Calculated properties

r²SCAN+rVV10 predicts that BaSe₂F₁₀ (#15) has a first-order pressure coefficient of the electronic gap of -18.0 meV/GPa, a calculated ∂Eg/∂(ln V) of 0.52 eV, a calculated rate of change of the minimum vertical gap with the natural logarithm of volume of 0.28 eV and a bulk modulus of elasticity of 29.0 GPa.
r²SCAN+rVV10 predicts that Ca₂YAgSe₄ (#10) has a first-order pressure coefficient of the electronic gap of -52.2 meV/GPa, a calculated ∂Eg/∂(ln V) of 3.17 eV, a calculated rate of change of the minimum vertical gap with the natural logarithm of volume of 2.16 eV and a bulk modulus of elasticity of 60.8 GPa.
r²SCAN gives pyrochlore gadolinium hafnate a first-order pressure coefficient of the electronic gap of -10.9 meV/GPa, a calculated ∂Eg/∂(ln V) of 1.98 eV, a calculated rate of change of the minimum vertical gap with the natural logarithm of volume of 2.17 eV, a fractional change in magnetic moment per fractional change in volume of 0.03 and a bulk modulus of elasticity of 182 GPa.
As measured, InP (F-43m) has a pressure slope of the gap of 91 meV/GPa and a bulk modulus of 71.1 GPa. r²SCAN+rVV10 gives InP (P42/mnm) a first-order pressure coefficient of the electronic gap of 85.5 meV/GPa, a calculated ∂Eg/∂(ln V) of -5.51 eV, a calculated rate of change of the minimum vertical gap with the natural logarithm of volume of -5.51 eV and a bulk modulus of elasticity of 64.4 GPa.
r²SCAN+rVV10 predicts that TeSeO₄ (#59) has a first-order pressure coefficient of the electronic gap of -176 meV/GPa, a calculated ∂Eg/∂(ln V) of 6.72 eV, a calculated rate of change of the minimum vertical gap with the natural logarithm of volume of 2.56 eV and a bulk modulus of elasticity of 38.1 GPa.
r²SCAN+rVV10 predicts that Ba8Bi4OF2 (I4/mmm) has a first-order pressure coefficient of the electronic gap of -45.7 meV/GPa, a calculated ∂Eg/∂(ln V) of 1.72 eV, a calculated rate of change of the minimum vertical gap with the natural logarithm of volume of 1.72 eV and a bulk modulus of elasticity of 37.6 GPa.
r²SCAN+rVV10 predicts that Na₂InAlS₄ (#82) has a first-order pressure coefficient of the electronic gap of 19.6 meV/GPa, a calculated ∂Eg/∂(ln V) of -0.54 eV, a calculated rate of change of the minimum vertical gap with the natural logarithm of volume of -0.54 eV and a bulk modulus of elasticity of 27.6 GPa.
r²SCAN predicts that KBC₉N₃F₅ (#14) has a first-order pressure coefficient of the electronic gap of 2.2 meV/GPa, a calculated ∂Eg/∂(ln V) of -0.02 eV, a calculated rate of change of the minimum vertical gap with the natural logarithm of volume of -0.02 eV and a bulk modulus of elasticity of 10.4 GPa.
r²SCAN gives RbCaCuH₄ (#11) a first-order pressure coefficient of the electronic gap of 25.5 meV/GPa, a calculated ∂Eg/∂(ln V) of -0.58 eV, a calculated rate of change of the minimum vertical gap with the natural logarithm of volume of -0.78 eV and a bulk modulus of elasticity of 22.9 GPa.
r²SCAN gives dolomite-type MgCd(CO₃)₂ a first-order pressure coefficient of the electronic gap of 60.4 meV/GPa, a calculated ∂Eg/∂(ln V) of -6.44 eV, a calculated rate of change of the minimum vertical gap with the natural logarithm of volume of -6.42 eV and a bulk modulus of elasticity of 107 GPa.
r²SCAN predicts that TiRhSn (#8) has a first-order pressure coefficient of the electronic gap of 0.6 meV/GPa, a calculated ∂Eg/∂(ln V) of -0.08 eV and a bulk modulus of elasticity of 136 GPa.
r²SCAN+U predicts that YCoFeO5 (P21/c) has a first-order pressure coefficient of the electronic gap of -19.2 meV/GPa, a calculated ∂Eg/∂(ln V) of 3.49 eV, a calculated rate of change of the minimum vertical gap with the natural logarithm of volume of 3.48 eV, a fractional change in magnetic moment per fractional change in volume of 0.32 and a bulk modulus of elasticity of 182 GPa.